* S [P3221]: HSE06@PBE calculated energy gap 2.63 eV [observed: S (Fddd): band gap = 2.5 eV]
* CoSbO4(110) [Imma], 4.2 Å thick film: HSE03 calculated energy gap 2.59 eV
* cubic KBH4(110) [F-43m], 4.7 Å thick film: PBE calculated energy gap 5.44 eV
* Sc2AlN3(100) [C2/m], 4.6 Å thick film: PBE calculated energy gap 0.00 eV
* LaTaO4 [C2/m]: PBE calculated energy gap 3.66 eV
* Be2PI [R3m], free-standing 2D crystal, 3 layers thick: HSE06 (remark: doubtful: the gap is so narrow that the bands may be crossed or inverted) calculated energy gap 0.12 eV
* rhombohedral GeTe(11-20), 22.9 Å thick film: HSEsol calculated energy gap 0.69 eV [observed: bulk GeTe (R3m): optical gap = 0.8 eV (crystalline, approximate absorption edge, probably Burstein-shifted above the true gap)]
* Pb3S2Se(110) [I4/mmm], 11.9 Å thick film: LAK calculated energy gap 1.66 eV
* 3R-MoSSe [R3m], sheet, 1 layer: LDA calculated energy gap 1.71 eV [observed: MoSSe (Janus 1H monolayer, P3m1): optical gap = 1.75 eV (monolayer, 77 K, photoluminescence)]
* In3Ga5Se8 [Cm], free-standing 2D crystal, 1L: PBE0@PBE calculated energy gap 3.19 eV
* Al2GaPAs2 [Imm2]: PBEsol calculated energy gap 1.35 eV
* half-Heusler YPtSb(110), 4.6 Å thick film: r2SCAN calculated energy gap 0.24 eV [observed: bulk YPtSb (F-43m): band gap = 0.16 eV (high-temperature resistivity)]
* alpha-quartz SiO2(10-10) [P3121], 11.6 Å thick film: HSE06@PBE calculated energy gap 4.30 eV [observed: bulk SiO2 (quartz, P3121): band gap = 9.0 eV (approximate)]
* GaAl3Sb2As2 [Pm]: LDA calculated energy gap 0.38 eV
* ScZrGa2Ge2(010) [Amm2], 9.7 Å thick film: r2SCAN calculated energy gap 0.00 eV
* Ti5VC6 [C2/m], (010) surface, 13.6 Å film: r2SCAN calculated energy gap 0.00 eV